First-principles data

- PtZr2Ge2(100) surface [P4/mbm], 13.1 Å slab: BEEF-vdW near-Fermi-level density of states (DOS, window half-width ≈ 0.2 eV) 0.568 states/eV per atom
- RhMo3 [Pm-3n]: OFR2 volume 15.0 Å³ per atom
- Bi2RuNaO6(001) surface [P21/c], 4.0 Å slab: HSE06 (remark: not the ground state) theoretical band gap E_g 1.85 eV
- SnCdPbS3(11-20) surface [P3m1], 6.0 Å slab: r2SCAN surface energy per unit area 0.40 J m⁻²
- Sc2Ni6Si, (100) film, about 8 Å thick (on the ordered crystal's own axes), with Pt for the outermost Ni: vdW-DF-cx work function Φ 4.33 eV
- LiNaRb2Te2 [P-4m2], antimony substituting for tellurium, 1-in-8 replacement: r2SCAN total spin magnetic moment of the cell 0.998 μ_B, largest local spin magnetic moment μ_spin 0.293 μ_B
- potassium hexafluorophosphate(11-20) surface [R-3], 3.7 Å slab: GAM (remark: doubtful: it includes the strain energy of another functional's geometry) surface energy per unit area 0.09 J m⁻²
- Sc4Rh2CoNi [C2/m]: PBEsol near-Fermi-level density of states (DOS, window half-width ≈ 0.4 eV) 0.583 states/eV per atom
- Mg4CuGa [C2/c], (001) surface, 9.5 Å film: HSE06 (remark: doubtful: it includes the strain energy of another functional's geometry) surface energy per unit area 0.86 J m⁻²
- SnGeSSe3 [P3m1], antimony substituting for tin (next to 3 S and 3 Se), 16.7% Sb-doped: HSE06+D3(BJ) theoretical max. energy gap near E_F 0.238 eV, theoretical occupied-unoccupied gap 0.000 eV
- Ti3Mo2Rh [P4/mmm]: LDA theoretical band gap E_g 0.00 eV
- CuK2Rb3As2 [R-3m]: GAM volume 36.2 Å³ per atom
- silver gallium sulfide(100) surface [Pmn21], 7.8 Å slab: r2SCAN ionization energy 5.98 eV
- GaAlCu2Te4 [C2]: PBEsol volume 26.9 Å³ per atom
- Cd4S3Te [Cm]: PET-MAD-S 1.6 (machine-learned potential) K_0 52 GPa
- γ2-Al8Mn5, titanium substituting for aluminum (next to 8 Al and 3 Mn), 1-in-16 replacement: GAM (remark: doubtful: it includes the strain energy of another functional's geometry) substitution energy E_sub -0.26 eV
- L12 Ru3Nb, palladium substituting for niobium, 1-in-8 replacement: HSE06 near-Fermi-level density of states (DOS, window half-width ≈ 0.4 eV) 0.819 states/eV per atom
- rhombohedral vanadium sesquioxide, hafnium substituting for vanadium, 1-in-16 replacement: r2SCAN near-Fermi-level density of states (DOS, window half-width ≈ 0.4 eV) 0.436 states/eV per atom, spin polarisation in the vicinity of the Fermi level 99.43 %, total spin magnetic moment of the cell 31 μ_B, largest local spin magnetic moment μ_spin 1.721 μ_B
- cubic hafnium(IV) nitride, palladium substituting for hafnium, 8.33% Pd-doped: HSE06 (remark: doubtful: the cell isn't fully relaxed) theoretical max. energy gap near E_F 0.555 eV, theoretical occupied-unoccupied gap 0.000 eV; vs lab value: undoped Hf3N4 (I-43d): band gap = 2.05 eV (soft X-ray absorption and emission spectroscopy)
- NbZrSe4, antimony substituting for zirconium in a sheet, 1-in-6 replacement: PBEsol substitution energy E_sub 3.76 eV
- UIr2Si2 [P4/nmm], (100) surface, 4.1 Å film: rVV10 (remark: not the ground state) near-Fermi-level density of states (DOS, window half-width ≈ 0.2 eV) 0.920 states/eV per atom, spin polarisation in the vicinity of the Fermi level 52.40 %, largest local spin magnetic moment μ_spin 1.703 μ_B
- Sc2SbS [R3m]: PBEsol lowest ω_opt(Γ) (< 0 if imaginary) 126.1 cm^-1
- Zn2Rh2Sr [I4/mmm], neutral zinc-on-rhodium antisite (6-fold site), 30-atom supercell, referenced to the pure elements: HSE06 (remark: doubtful: it includes the strain energy of another functional's geometry) energy of formation 0.29 eV
- MgCdSSe [P3m1], (11-20) surface, 8.3 Å film: PBEsol ionization energy 6.24 eV